With r2SCAN+U, we obtain for Mg$_2$CoMn$_3$O$_6$ in C2/m a largest atomic moment of 4.23 μB, a magnetisation of 0.00 T and a lead of parallel spins over the best other order of -58 meV per magnetic atom.
With r2SCAN+U, we obtain for KLa$_2$FeO$_4$ in P$\bar{6}$m2 a density of 4.88 g/cm³ and an energy above competing phases of 123 meV/atom.
With r2SCAN+rVV10, we obtain for LiFeBr4 in P21/c a net magnetic moment of 0.00 μB per atom.
Calculations on CaRu3B2 in P6/mmm with DFT-r2SCAN yield a volume of 13.2 Å³ per atom.
Calculations on LiBe$_4$Al$_3$N$_6$ in P$\bar{3}$m1 with DFT-r2SCAN yield a density of 3.00 g/cm³, an energy above competing phases of 104 meV/atom and a cohesive energy of 5.26 eV/atom.
Calculations on CePt in Pm-3m with DFT-PBE yield a density of 12.18 g/cm³, an energy above competing phases of 123 meV/atom, a cohesive energy of 5.90 eV/atom and a states at Fermi level of 3.32 per eV per atom.
With DFT-r2SCAN, we obtain for Cu$_2$MnO$_4$ in P2$_1$/c a largest atomic moment of 2.47 μB, a magnetisation of 0.17 T and a lead of parallel spins over the best other order of 9 meV per magnetic atom.
Calculations on ScPdSi in Pnma with DFT-r2SCAN yield a shear modulus of 52 GPa and a Young's modulus of 139 GPa.
With a Pourbaix diagram (r2SCAN, with tabulated energies of ions and oxides), we obtain for NaB2AsO6 in R-3 (pH: 7) a driving force to decompose in water at pH 7 and 1.23 V of 0.20 eV per atom, a share of its atoms other than O and H that dissolve or leave as gas at pH 7 and 1.23 V of 100 % and a volume of the solids with oxygen that it turns into at pH 7 and 1.23 V, over its own of 0.0.
With r2SCAN+U, we obtain for V$_2$O$_5$ in C2/m a formation energy of -2.29 eV per atom. In experiments on V2O5 (Pmmn), the formation enthalpy is -373 kcal/mol (298 K).
With a learned potential, on a structure that the potential relaxed and DFT didn't, we obtain for MnNbO$_3$F in Cc a volume by a learned potential, on a structure that it relaxed and DFT didn't of 12.12 Å³ per atom, a formation energy by a learned potential, on a structure that it relaxed and DFT didn't of -2.773 eV per atom and an energy above rivals by a learned potential, on a structure that it relaxed and DFT didn't of 50 meV per atom.
With DFT-PBE, we obtain for GdTaB$_3$ in P2$_1$/m a volume of 12.5 Å³ per atom.
Calculations on Hf2Pd2In in P4/mbm with DFT-r2SCAN yield a density of 12.01 g/cm³, an energy above competing phases of 10 meV/atom, a cohesive energy of 5.34 eV/atom and a states at Fermi level of 0.47 per eV per atom.
With DFT-PBEsol, we obtain for CaGeOsO$_5$ in C2/c a volume of 12.3 Å³ per atom.
Calculations on IF$_3$ in Pnma with r2SCAN+rVV10 yield a density of 4.44 g/cm³, an energy above competing phases of 123 meV/atom and a cohesive energy of 2.46 eV/atom.
Calculations on CoF4 in P21/c with PBE+U yield a density of 2.98 g/cm³.
With DFT-r2SCAN, we obtain for Lu$_3$SbF$_{12}$ in Pm a density of 7.38 g/cm³, an energy above competing phases of 30 meV/atom and a cohesive energy of 5.51 eV/atom.
Calculations on TiVS$_2$ in P$\bar{3}$m1 (no spin) with DFT-r2SCAN yield a volume of 14.0 Å³ per atom.
With DFT-r2SCAN, we obtain for Na$_2$O in Pnma a volume of 15.9 Å³ per atom. In experiments on Na2O (Fm-3m), the volume is 14.25 Å³/atom (diffraction).
With DFT-PBE, we obtain for Hf$_4$Nb$_2$O$_{13}$ in P$\bar{1}$ a formation energy of -2.99 eV per atom.
With r2SCAN+U, we obtain for CoPa$_2$O$_6$ in P$\bar{3}$m1 a formation energy of -3.30 eV per atom.
With HSE06+D3, we obtain for MgThN$_2$ in P3m1 a calculated least direct gap of 3.18 eV, a density of 7.56 g/cm³ and an energy above competing phases of 116 meV/atom.
Calculations on MnFeAlO$_4$ in Imma with DFT-r2SCAN yield a volume of 10.3 Å³ per atom.
Calculations on rhombohedral CsGeI$_3$ with rev-vdW-DF2 yield a volume of 42.2 Å³ per atom. Experimentally, it has a volume of 42.79 Å³/atom (293 K, diffraction).